First-principles data

According to PBEsol, Ta$_{3}$NbW$_{2}$Ag$_{2}$ (space group Pmm2, orthorhombic) has a formation energy of 0.17 eV per atom.
At the PBEsol level, wurtzite MgTe ((0001) plane strained biaxially by -1.5%) shows a volume of 32.9 Å³ per atom. Experiment gives unstrained MgTe (P63mc) a volume of 32.42 Å³/atom (diffraction).
According to PBEsol, W$_{4}$TiN$_{5}$ (space group P$\bar{6}$m2, hexagonal) has a bulk modulus of 379 GPa.
According to PBEsol, WTi$_{3}$Si$_{3}$Ge (space group Pm, monoclinic) has a bulk modulus of 161 GPa.